PBE+D3 predicts that B2 TiNi [Pm-3m] has a cell length a of 2.970 Å. As measured, TiNi (Pm-3m) has a = 3.015 Å.
revPBE predicts that RhGa3 [P42/mnm] has a cell length a of 6.584 Å and a lattice parameter c of 6.725 Å. Measurements on it find a = 6.481, c = 6.527 Å (powder XRD).
PBE+D3 gives antifluorite Li2Te [Fm-3m] a cell length a of 6.349 Å. When Li2Te (Fm-3m) is measured, a = 6.51 Å (cF12).
PBE+D3 gives α-CuInSe2 a cell length a of 5.788 Å and a lattice parameter c of 11.652 Å. Experiment gives it a = 5.789, c = 11.612 Å (chalcopyrite, 298 K).
PBEsol predicts that orthorhombic NdFeO3 has a cell length a of 5.617 Å, a unit cell dimension b of 7.686 Å and a lattice parameter c of 5.385 Å. Experimentally, it has a = 3.87 Å (perovskite, cubic or pseudocubic cell, on the paper's own axes).
HSEsol gives Th3N4 [R-3m] a cell length a of 3.841 Å and a lattice parameter c of 27.068 Å. In experiments on it, a = 3.871, c = 27.385 Å (hR7).
PBE gives TlBiTe2 [R-3m] a cell length a of 4.584 Å and a lattice parameter c of 23.939 Å. When it is measured, a = 4.526, c = 23.116 Å (CsCl2I type).
r2SCAN predicts that SbSBr [Pnma] has a cell length a of 8.526 Å, a unit cell dimension b of 3.973 Å and a lattice parameter c of 10.034 Å. In the lab, it shows a = 8.178, b = 3.934, c = 9.7 Å (diffraction, on the paper's own axes).
vdW-DF3-opt2 predicts that LuN [Fm-3m] has a cell length a of 4.731 Å. In experiments on LuN (Fm-3m), a = 4.766 Å (rock-salt).
LAK predicts that rhombohedral CsGeCl3 [R3m] has a cell length a of 7.711 Å and a lattice parameter c of 9.522 Å.
r2SCAN0 gives orthorhombic perovskite NaMgF3 a cell length a of 5.446 Å, a unit cell dimension b of 7.577 Å and a lattice parameter c of 5.287 Å. When it is measured, a = 5.485, b = 7.656, c = 5.349 Å (225 K, diffraction, on the paper's own axes).
PBEsol gives C15 ScAl2 [Fd-3m] a cell length a of 7.527 Å. Measurements on ScAl2 (Fd-3m) find a = 7.58 Å (Cu2Mg type).
LDA gives Ti2AlC MAX phase [P63/mmc] a cell length a of 3.015 Å and a lattice parameter c of 13.511 Å. Experimentally, it has a = 3.04, c = 13.6 Å (powder, XRD).
HSE06 predicts that Ba2B6O9(OH)4 [P21] has a cell length a of 6.878 Å, a unit cell dimension b of 8.720 Å, a lattice parameter c of 8.518 Å and a beta of 100.92 degrees.
AM05 predicts that EuB6 [Pm-3m] has a cell length a of 4.126 Å. In experiments on EuB6 (Pm-3m), a = 4.178 Å (CaB6 type, 300 K).
PBEsol gives alamosite (PbSiO3) a cell length a of 11.209 Å, a unit cell dimension b of 7.044 Å, a lattice parameter c of 13.006 Å and a beta of 119.49 degrees. As measured, it has a = 11.195, b = 7.037 Å (single crystal, single-crystal X-ray diffraction, on the paper's own axes).
revTPSS predicts that C15 HfZn2 has a cell length a of 7.224 Å. When it is measured, a = 7.32 Å (experimental value quoted from Drašner and Blažina).
r2SCAN-L predicts that TaPt3 [P21/m] has a cell length a of 4.928 Å, a unit cell dimension b of 5.602 Å, a lattice parameter c of 9.393 Å and a beta of 100.58 degrees.
SCAN gives B6P [R-3m] a cell length a of 5.962 Å and a lattice parameter c of 11.801 Å. Measurements on B6P (R-3m) find a = 5.99, c = 11.84 Å (rhombohedral).
vdW-DF2 predicts that Aurivillius-phase SrBi2Nb2O9 [Cmc21] has a cell length a of 25.710 Å, a unit cell dimension b of 5.702 Å and a lattice parameter c of 5.747 Å. In experiments on it, a = 25, b = 5.506, c = 5.506 Å (diffraction, on the paper's own axes).
optB86b-vdW predicts that BaPd(IO3)4 [P1] has a cell length a of 5.702 Å, a unit cell dimension b of 7.285 Å, a lattice parameter c of 7.987 Å, a lattice angle α of 105.67 degrees, a beta of 93.34 degrees and a γ of 112.78 degrees.
vdW-DF-cx gives Pb3BiV3O12 [Cc] a cell length a of 10.743 Å, a unit cell dimension b of 15.184 Å, a lattice parameter c of 9.298 Å and a beta of 125.29 degrees.
PBEsol predicts that cubic Laves phase LaPt2 has a cell length a of 7.744 Å. When it is measured, a = 7.755 Å (diffraction).
MS2 predicts that rock-salt LaSb [Fm-3m] has a cell length a of 6.496 Å. Experiment gives LaSb (Fm-3m) a = 6.47 Å (rock-salt).
r2SCAN0 gives skutterudite IrSb3 a cell length a of 9.241 Å. Experimentally, it has a = 9.253 Å.
PBE predicts that YAu2 [I4/mmm] has a cell length a of 3.751 Å and a lattice parameter c of 9.071 Å. Measurements on YAu2 (I4/mmm) find a = 3.691, c = 8.959 Å (MoSi2 type).
LAK gives NaCl-type AgF a cell length a of 4.995 Å. Experiment gives it a = 4.922 Å (rock salt, single crystal, 100 K, single-crystal X-ray diffraction).
PBE gives cubic Li2S a cell length a of 5.709 Å. In experiments on it, a = 5.71 Å (fluorite, X-ray diffraction).
HSE06 gives BaAl4Se7 [Pc] a cell length a of 7.689 Å, a unit cell dimension b of 6.584 Å, a lattice parameter c of 14.902 Å and a beta of 120.88 degrees.
PBE+D3 gives CsSbS2 [P21/c] a cell length a of 7.569 Å, a unit cell dimension b of 9.729 Å, a lattice parameter c of 7.154 Å and a beta of 102.57 degrees. When it is measured, a = 7.715, c = 7.059 Å (structure determination, on the paper's own axes).
vdW-DF2 predicts that dolomite CaMg(CO3)2 has a cell length a of 4.886 Å and a lattice parameter c of 16.220 Å. Measurements on it find a = 4.814, c = 16.033 Å (polycrystal, powder X-ray diffraction).
r2SCANh gives KB6 [Pm-3m] a cell length a of 4.206 Å. In experiments on it, a = 4.232 Å.